Calculated properties

## CaPtZn2Ge [Imm2]
r2SCAN results
formation energy: -0.56 eV per atom

## Zr<sub>2</sub>AuZn<sub>2</sub> intermetallic [No. 127]
r2SCAN results
formation energy: -0.44 eV per atom

## Am(HF)(BF4)2F [P21/m]
r2SCAN results
formation energy: -3.15 eV per atom

## Ni2TiSn [Fm-3m]
r2SCAN results
formation energy: -0.43 eV per atom
lab value: formation enthalpy = -187 kJ/mol, or -0.485 eV/atom (298 K, direct reaction calorimetry)

## C<sub>6</sub>H<sub>5</sub>IO [No. 19]
r²SCAN+rVV10 results
formation energy: -0.12 eV per atom

## TaCoRh intermetallic [No. 194]
r2SCAN results
formation energy: -0.34 eV per atom

## monoclinic Tl3UI2F6 [C2/m, no. 12]
r²SCAN+U results
formation energy: -2.43 eV per atom

## potassium samarium bismuth sulfide (K<sub>4</sub>Sm<sub>3</sub>BiS<sub>8</sub>) [No. 166]
r²SCAN+rVV10 results
formation energy: -1.87 eV per atom

## rubidium thallium bromide (Rb<sub>4</sub>TlBr<sub>6</sub>) [No. 128]
r²SCAN+rVV10 results
formation energy: -1.63 eV per atom

## Sr12Co10O27 [P1]
r²SCAN+U results
formation energy: -2.18 eV per atom

## ZnC2O4·2H2O [C2/c]
r²SCAN+rVV10 results
formation energy: -1.24 eV per atom

## Ca<sub>3</sub>(SeO<sub>4</sub>)(TeO<sub>3</sub>)<sub>2</sub> [No. 4]
r2SCAN results
formation energy: -2.02 eV per atom

## Zn4MnSe5 [R3m]
r2SCAN results
formation energy: -0.86 eV per atom

## HfPdAgAl intermetallic [No. 216]
r2SCAN results
formation energy: -0.47 eV per atom

## Na3Ba3Sb2As [P-62m]
r²SCAN+rVV10 results
formation energy: -1.06 eV per atom

## LiBiGe<sub>2</sub>O<sub>6</sub> [No. 15]
r2SCAN results
formation energy: -1.75 eV per atom

## Ba<sub>2</sub>Au<sub>6</sub>ZnBi intermetallic [No. 12]
r2SCAN results
formation energy: -0.50 eV per atom

## K<sub>3</sub>TaTe<sub>3</sub>S [No. 160]
r²SCAN+rVV10 results
formation energy: -1.07 eV per atom

## rubidium copper magnesium chloride (Rb<sub>3</sub>CuMg<sub>2</sub>Cl<sub>9</sub>) [No. 12]
r²SCAN+rVV10 results
formation energy: -1.99 eV per atom

## manganese iron tin silicide (Mn<sub>4</sub>Fe<sub>2</sub>SnSi) [No. 115]
r2SCAN results
formation energy: -0.08 eV per atom

## LiRuSn<sub>4</sub> intermetallic [No. 140]
r2SCAN results
formation energy: -0.23 eV per atom

## Li<sub>6</sub>Mn<sub>5</sub>SbO<sub>12</sub> [No. 5]
r²SCAN+U results
formation energy: -2.06 eV per atom

## Ca<sub>2</sub>Au<sub>6</sub>Zn<sub>9</sub> intermetallic [No. 191]
r2SCAN results
formation energy: -0.33 eV per atom

## BaLaRh2N2 [P-4m2]
r2SCAN results
formation energy: -0.84 eV per atom

## barium nickel platinum germanide (BaNiPtGe<sub>2</sub>) [No. 119]
r2SCAN results
formation energy: -0.62 eV per atom

## strontium indium silicide (Sr<sub>2</sub>In<sub>7</sub>Si) [No. 115]
r2SCAN results
formation energy: -0.31 eV per atom

## trigonal AgCdScCl6 [P-31c, no. 163]
r²SCAN+rVV10 results
formation energy: -1.73 eV per atom

## Sr<sub>3</sub>Au<sub>2</sub>In<sub>9</sub> intermetallic [No. 71]
r2SCAN results
formation energy: -0.49 eV per atom

## Ti5SbP2 [I4/mcm]
r2SCAN results
formation energy: -1.06 eV per atom

## triclinic RbLi2SnF8 [P-1, no. 2]
r2SCAN results
formation energy: -2.72 eV per atom

## RbEuGeS4 [P21]
r²SCAN+rVV10 results
formation energy: -1.33 eV per atom

## AcCmV2O8 [I-4m2]
r2SCAN results
formation energy: -3.21 eV per atom